r2SCAN+SOC predicts that Ti5NbRh2 (space group P-4m2) has a volume of 16 Å³/atom.

PET-OMAD-S (machine-learned potential) gives CdPbSTe (space group R3m) a volume of 32 Å³/atom.

HSE predicts that Al$_{2}$CaCuGa (space group I4mm) has a volume of 19 Å³/atom.

When unstrained Ga2MnSe4 (I-4) is measured, the volume is 24.76 Å³/atom (diffraction). PET-OMat-S (machine-learned potential) predicts that Ga$_{2}$MnSe$_{4}$ (space group I$\bar{4}$) (-1.2% biaxial strain parallel to (001)) has a volume of 26 Å³/atom.

r²SCAN gives WTaGe2Si2 (space group Amm2) a volume of 15 Å³/atom.

r²SCAN predicts that C$_{3}$SiTiV (space group P3m1) has a volume of 12 Å³/atom.

r²SCAN predicts that Ga$_{2}$Te$_{5}$ (space group I4/m) has a volume of 33 Å³/atom.

PBEsol+U gives SrNiO3 (space group P63mc) a volume of 12 Å³/atom.

r2SCAN+SOC gives B$_{4}$PtTa$_{3}$ (space group Pmmm) a volume of 11 Å³/atom.

GGA-PBEsol predicts that NNbO$_{2}$Sr (space group P4mm) has a volume of 14 Å³/atom.

PBEsol+SOC gives AlGePt (space group F$\bar{4}$3m) a volume of 17 Å³/atom.

r²SCAN predicts that MoNi$_{2}$ (space group P6/mmm) has a volume of 12 Å³/atom.

GGA-PBEsol gives AgLi$_{3}$Pd$_{4}$Zr$_{4}$ (space group Imm2) a volume of 17 Å³/atom.

r²SCAN predicts that MgPPt$_{5}$ (space group P4/mmm) has a volume of 15 Å³/atom.

r²SCAN gives CaS3 (space group Aea2) a volume of 22 Å³/atom.

When NaS (R-3m) is measured, the volume is 26.23 Å³/atom (diffraction). PBEsol+D3 gives NaS (space group C2/m) a volume of 20 Å³/atom.

r²SCAN predicts that Mg$_{5}$S$_{2}$Se$_{2}$Te$_{2}$Zn (space group P1) has a volume of 27 Å³/atom.

r²SCAN predicts that CoHfZn (space group Cmcm) ([100] axis strained uniaxially by -0.75%) has a volume of 15 Å³/atom.

LDA predicts that ordered Ge$_{0.25}$Si$_{0.75}$ (space group I$\bar{4}$2d) ([100] axis strained uniaxially by -3%) has a volume of 20 Å³/atom.

BLYP predicts that Li$_{3}$S$_{4}$Sb (space group I$\bar{4}$2m) has a volume of 24 Å³/atom.

LAK gives Al$_{5}$Cu$_{4}$Ir (space group P4/m) a volume of 13 Å³/atom.

GGA-PBEsol gives MnTa$_{2}$V$_{2}$W (space group P4mm) a volume of 14 Å³/atom.

optB88-vdW predicts that CdO$_{5}$SiSn (space group C2/c) has a volume of 13 Å³/atom.

WC predicts that NTi$_{6}$ (space group Cmmm) has a volume of 15 Å³/atom.

rVV10 gives Ge2S3Se (space group Pm) (-2% biaxial strain in the (100) plane) a volume of 21 Å³/atom.

r²SCAN gives CdO$_{6}$PbTe (space group P312) a volume of 13 Å³/atom.

GGA-PBEsol predicts that Nb$_{3}$Ta$_{2}$Ti (space group R$\bar{3}$m) has a volume of 18 Å³/atom.

HSE predicts that In2AlNAs2 (space group P3m1) has a volume of 22 Å³/atom.

Stillinger-Weber (force field) predicts that ordered Cd$_{0.25}$Hg$_{0.75}$Te (space group R3m) has a volume of 34 Å³/atom.

r²SCAN predicts that Cu$_{2}$In$_{2}$STe$_{3}$ (space group C2) has a volume of 28 Å³/atom.

Experimentally, Pt3V (Pm-3m) has a volume of 14.59 Å³/atom (diffraction). HSE predicts that Cu3Au-type Pt$_{3}$V has a volume of 15 Å³/atom.

r2SCAN+rVV10 gives MgNb2Ir3 (space group P4/mmm) a volume of 15 Å³/atom.